Benchmark for WO(SO4)2 (P21/c)

Volume
- calculated, r2SCAN meta-GGA: 14.56 Å³/atom
- calculated, r2SCAN+rVV10: 13.41 Å³/atom
- expt.: 13.77 Å³/atom (153 K, diffraction)